DFT results

Crystal  Space group  Case  Method  Remark  Highest-frequency Γ mode without LO–TO splitting [cm^-1]  expt.
Sr2HfNbO6  P4/mmm  -  SevenNet-l3i5 (machine-learned potential)  without LO-TO splitting  703  -
2H-Si₀.₅Ge₀.₅  -  uniaxially strained by +1.2% along [11-20]  GFN1-xTB (tight binding)  without LO-TO splitting  331  Si0.5Ge0.5 (diamond-type random alloy, Fd-3m): highest zone-centre phonon 490 cm⁻¹ (film, 300 K, Raman scattering)
omeiite (OsAs₂)  No. 58  -  LDA  without LO-TO splitting  324  -
TlNa₂AgO₂ (thallium sodium silver oxide)  No. 107  -  PBEsol  without LO-TO splitting  533  -
CaBe₂Sb₂ (calcium beryllium antimonide)  No. 164  -  PET-OMAD-S (machine-learned potential)  without LO-TO splitting  402  -
InGaSe2  P-6m2  -  PBE+D3(BJ)  without LO-TO splitting  288  -
CsN2  I4/mmm  on the lattice of CsO2  r2SCAN  without LO-TO splitting  2024  -
Pb₂SnTiO₆ (lead tin titanium oxide)  No. 25  -  PBEsol  without LO-TO splitting  715  -
lanthanum orthotantalate  No. 13  -  PET-OMat-S (machine-learned potential)  without LO-TO splitting  766  LaTaO4 (P21/c): highest zone-centre phonon 832 cm⁻¹ (polycrystal, 97.5% dense, infrared reflectivity fit)
AgCuN (silver copper nitride)  No. 194  -  PET-OMat-S (machine-learned potential)  without LO-TO splitting  476  -
Nb-Pt compound NbPt₃  No. 221  -  r2SCAN  without LO-TO splitting  165  -
Ta-W compound TaW₆  No. 69  -  GFN1-xTB (tight binding)  without LO-TO splitting  255  -
Pt₂PdNiGe₄ (platinum palladium nickel germanide)  No. 6  -  PET-OMat-S (machine-learned potential)  without LO-TO splitting  248  -
InGa₂P₃ (indium gallium phosphide)  No. 119  uniaxially strained by -3.6% along [100]  PBEsol  without LO-TO splitting  367  -
GaNbC₂ (gallium niobium carbide)  No. 186  -  PBE  without LO-TO splitting  806  -
BaSr₂Ti₃O₉ (barium strontium titanium oxide)  No. 164  -  rigid-ion Morse (force field)  without LO-TO splitting  788  -
ordered Cd₀.₅Zn₀.₅SnO₃  No. 146  -  LDA  without LO-TO splitting  619  -
cubic perovskite BaMoO3  Pm-3m  at 6 GPa  r2SCAN  without LO-TO splitting  581  -
FeCo2Ni  Cmmm  -  MACE-MPA-0 (machine-learned potential)  without LO-TO splitting  248  -
YInN₂ (yttrium indium nitride)  No. 129  -  PET-MAD-S 1.6 (machine-learned potential)  without LO-TO splitting  605  -
1T-tin(IV) selenide  -  -  PBE+D3(BJ)  without LO-TO splitting  240  -
HfSSe  No. 156  uniaxially strained by +1.5% along [0001]  optB88-vdW  without LO-TO splitting  293  -
hexagonal germanium oxide  -  -  PBEsol  without LO-TO splitting  903  highest zone-centre phonon 960 cm⁻¹ (Raman)
Hf4ZrCN4  R3m  -  PET-MAD-S 1.6 (machine-learned potential)  without LO-TO splitting  596  -
ThGa2  P6/mmm  -  PET-OMat-S (machine-learned potential)  without LO-TO splitting  256  -
Al₄N₃P  No. 38  -  r2SCAN  without LO-TO splitting  676  -
zinc(II) selenide  No. 186  using the ZnS cell parameters  PET-OMat-S (machine-learned potential)  without LO-TO splitting  267  unstrained ZnSe (zinc blende, F-43m): highest zone-centre phonon 205 cm⁻¹ (powder, 300 K, Raman scattering)
Ge3N4  I-43d  -  PBE  without LO-TO splitting  808  Ge3N4 (Fd-3m): highest zone-centre phonon 854 cm⁻¹ (polycrystal, Raman)
W2HfSnSe8  C2/m  -  PET-MAD-S 1.6 (machine-learned potential)  without LO-TO splitting  251  -
ScTaSnAs (scandium tantalum tin arsenide)  No. 59  -  PET-OMAD-S (machine-learned potential)  doubtful: it relaxed to a cell whose proportions differ from the given one's by over 8%; without LO-TO splitting  267  -
tantalum(IV) sulfide  -  2D form, biaxial strain ε∥ = -1.5%  PBEsol  without LO-TO splitting  398  -
α-quartz SiO2  P3221  -  PBE  without LO-TO splitting  1130  highest zone-centre phonon 1157 cm⁻¹ (1.5 K, infrared reflectivity fit)